First-principles data

Ni3TeO6-type ScMn2SbO6 was studied in GGA-PBE (remark: not the ground state), where its maximum local spin moment equals 4.446 μ_B. Experimentally, ScMn2SbO6 (R3) has an ordered moment of 4.62 μB (for Mn, 4 K, neutron powder diffraction).
Tl3CrO3 [No. 217] was studied in r²SCAN, where its maximum local spin moment equals 2.720 μ_B.